Simulation summary

| formula | symmetry | system | method | ΔE_f [eV atom⁻¹] | observed |
|---|---|---|---|---|---|
| MnO2 | P-3m1, No. 164 | - | r²SCAN+U | -1.76 | MnO2 (phase not stated): formation enthalpy = -124.5 kcal/mol (298 K, crystalline) |
| AuCrSe2 | R3m, No. 160 | - | r²SCAN+rVV10 | -0.42 | - |
| Ni7O8 | Cmmm, No. 65 | - | r²SCAN+U | -1.14 | - |
| Hf8Fe11Co4Zn | Pmm2, No. 25 | - | r2SCAN meta-GGA | -0.24 | - |
| Na2GeTeO6 | R3 | - | r2SCAN meta-GGA | -1.68 | - |
| K2BaMnRu2O9 | R-3m, No. 166 | - | r²SCAN+U | -1.84 | - |
| MgRu2Si | Fm-3m, No. 225 | - | r2SCAN meta-GGA | -0.36 | - |
| K3As | P6_3/mmc, No. 194 | - | r2SCAN meta-GGA | -0.46 | formation enthalpy = -190 kJ/mol, or -0.48 eV/atom (298 K, thermochemical tables) |
| Pt2Al3 | P-3m1 | - | r2SCAN meta-GGA | -1.08 | formation enthalpy = -475 kJ/mol (quoted from the de Boer and Pretorius compilations) |
| Ni4FeO5 | I4/m, No. 87 | - | r²SCAN+U | -1.27 | - |
| KNdPdO3 | C2/m, No. 12 | - | DFT (PBE) | -1.92 | - |
| ThIn | I41/amd | no spin | r2SCAN meta-GGA | -0.39 | - |
| GdBi6Te2 | P-3m1, No. 164 | - | r2SCAN meta-GGA | -0.45 | - |
| RbRuClF4 | Ima2, No. 46 | - | r2SCAN meta-GGA | -2.11 | - |
| Be2(CO3)Br2 | P321, No. 150 | - | r²SCAN+rVV10 | -1.64 | - |
| Ti5VSb2 | P-4m2, No. 115 | - | DFT (PBEsol) | -0.38 | - |
| Sr2CaTeO6 | Fm-3m, No. 225 | - | r2SCAN meta-GGA | -2.57 | - |
| ordered B2Se1.5S1.5 | P6_3/m, No. 176 | - | r²SCAN+rVV10 | -0.29 | - |
| Mn5CoGa2 | P-4m2, No. 115 | - | r2SCAN meta-GGA | -0.18 | - |
| S3O4Cl6 | C2 | - | r²SCAN+D4 | -0.56 | - |
| UNiAs | P63/mmc | - | r2SCAN meta-GGA | -0.81 | - |
| NdTe3 | Cmcm, No. 63 | - | r²SCAN+rVV10 | -1.16 | - |
| K2NiBr6 | Fm-3m, No. 225 | - | r²SCAN+rVV10 | -1.09 | - |
| half-Heusler HfPdSn | F-43m, No. 216 | - | r2SCAN meta-GGA | -0.78 | - |